* trigonal TaNb2MoCo8 (P3m1): PBEsol+SOC magnetic moment 0.16 μB/atom
* Co4NiCu5 (Cm): EAM (force field) shear modulus (Hill average) 61.40 GPa, Young's modulus (Hill average) 160.1 GPa, Poisson's ratio (Hill average) 0.303, longitudinal speed of sound in a polycrystal 4.961 km/s, transverse speed of sound in a polycrystal 2.635 km/s, elastic Debye temperature 388.4 K
* orthorhombic Co10Au2In3Bi (Pmmm): r2SCAN meta-GGA magnetic moment 1.07 μB/atom
* trigonal MgHfN2 (P3m1): DFT (PBEsol) formation energy -1.51 eV/atom
* orthorhombic TiCrAs2 (Pmc21): PET-OMat-S (machine-learned potential) lowest optical phonon at the zone centre (negative if imaginary) 81.47 cm⁻¹
* rhombohedral Fe3NiS6 (R-3): DFT (PBEsol) magnetic moment 0.28 μB/atom
* NbW4Mo5 (P4/mmm), +2% uniaxial strain along [001]: HSE06 hybrid DFT calculated band gap 0.00 eV
* Sb3Al5N7P (P3m1): PET-OMAD-S (machine-learned potential) volume 13.7 Å³/atom
* orthorhombic TaNi2B4 (Immm), pressurized to 4.5 GPa: DFT-LDA density of states within about 0.2 eV of the Fermi level 0.386 states/eV per atom
* Sc3Y2Al2N7 (R3m): r2SCAN meta-GGA volume 11.4 Å³/atom
* trigonal InSiTe3 (P-31m), biaxially strained by +1% in the (0001) plane, cell otherwise fixed: SevenNet-l3i5+D3(BJ) (machine-learned potential) energy relative to the unstrained cell 1.507 meV/atom, mean in-plane stress, positive in tension 0.773 GPa
* C2H6Hg (P21/c), +1.12% shear strain between [001] and [010]: rVV10 electron effective mass 0.79 m_e
* orthorhombic MnAg5 (Cmmm): r2SCAN meta-GGA lattice constant a 4.088 Å, lattice constant b 12.30 Å, lattice constant c 4.073 Å, density 9.632 g/cm³, mean distance to the nearest neighbour 2.876 Å
* orthorhombic Sc2Ni2Zn (Immm): DFT (PBEsol) volume 15.3 Å³/atom
* tetragonal Rh3Au5 (I-4m2): PET-OMat-S (machine-learned potential) shear modulus (Hill average) 40.39 GPa, Young's modulus (Hill average) 111.8 GPa, elastic constant C11 192.5 GPa, elastic constant C12 155.0 GPa, elastic constant C13 140.4 GPa, elastic constant C33 196.2 GPa
* tetragonal Fe4Co3Pt (I4/mmm): DFT (PBEsol) lattice constant a 3.822 Å, lattice constant c 12.74 Å, density 10.62 g/cm³, mean distance to the nearest neighbour 2.444 Å
* tetragonal calcium titanium oxide, +1.6% [100] uniaxial strain: HSE06 hybrid DFT calculated smallest direct gap 3.789 eV, hole mass (harmonic mean over directions) 1.717 m_e, energy relative to the unstrained cell 2.083 meV/atom, uniaxial stress, positive in tension 4.099 GPa [experimental value: unstrained CaTiO3 (orthorhombic perovskite, Pnma): smallest direct gap = 3.5 eV (Gamma-Gamma, approximate)]
* Cs2AgCoCl6 (P-3m1): r2SCAN meta-GGA formation energy -1.41 eV/atom
* CrPtGa (P3m1): DFT-LDA density of states within about 0.2 eV of the Fermi level 0.757 states/eV per atom, spin polarisation near the Fermi level 18.29 %, largest spin moment on one atom 3.138 μB
* monoclinic Sr3Zn4Si2 (C2/m), (001) plane strained biaxially by +1.5%: DFT (PBEsol) volume 23.9 Å³/atom
* cubic MnGa4 (Im-3m), +1.5% shear, axes [110] and [001]: r2SCAN meta-GGA (remark: not the ground state) magnetic moment 0.17 μB/atom
* tetragonal Sn2FeTe2F2 (P-4m2): HSEsol largest spin moment on one atom 3.270 μB
* tetragonal Pt4NiCu5 (P4/mmm), (001) plane strained biaxially by -1%: DFT (PBEsol) calculated band gap 0.00 eV
* tetragonal ScPt6Ag (P4/mmm): MACE-MPA-0 (machine-learned potential) volume 16.1 Å³/atom
* AuAgGe4P4 (P2/c): optPBE-vdW density of states within about 0.4 eV of the Fermi level 0.304 states/eV per atom
* carbon dioxide phase III: rVV10 (remark: without LO-TO splitting) highest zone-center phonon 2294 cm-1 [experimental value: CO2 (alpha-CO2 (cubic), Pa-3): highest zone-centre phonon = 2344 cm⁻¹ (film, 65 K, infrared transmission spectroscopy)]
* rhombohedral In3GaSe3S (R3m), +2.4% shear, axes [11-20] and [0001]: HSE06+D3(BJ) calculated smallest direct gap 1.285 eV
* NaCl-type hafnium monocarbide: MACE-MPA-0 (machine-learned potential) volume 12.6 Å³/atom
* tetragonal U2RuC2 (I4/mmm): MGGAC magnetic moment 0.44 μB/atom
* orthorhombic Sr9Cd4Bi9 (Pbam), (010) plane strained biaxially by -1%: HSE06 hybrid DFT density of states within about 0.4 eV of the Fermi level 0.232 states/eV per atom, energy relative to the unstrained cell 1.315 meV/atom, mean in-plane stress, positive in tension -0.640 GPa
* triclinic C4H8N10O8 (P-1), pressurized to 1.5 GPa: DFT-LDA calculated band gap 2.28 eV
* orthorhombic MnFe8Pd3 (Pmmm): PBEsol+DMFT calculated band gap 0.00 eV